First-principles data

SevenNet-l3i5 (machine-learned potential) run on Heusler Co2GeMn finished: formation energy = -0.28 eV/atom [measured: formation enthalpy -127 kJ/mol (give or take 0.031, at 298 K, by direct synthesis calorimetry)]
DFT-LDA run on Ge2Sc2Te5 (P-3m1) (remark: doubtful: it includes the strain energy of another functional's geometry) finished: formation energy = -0.63 eV/atom